LiNbO3-type NiTiO3 by r²SCAN+U => volume 10.1 Å³ per atom [measured: NiTiO3 (R-3): volume = 10.08 Å³/atom (diffraction)]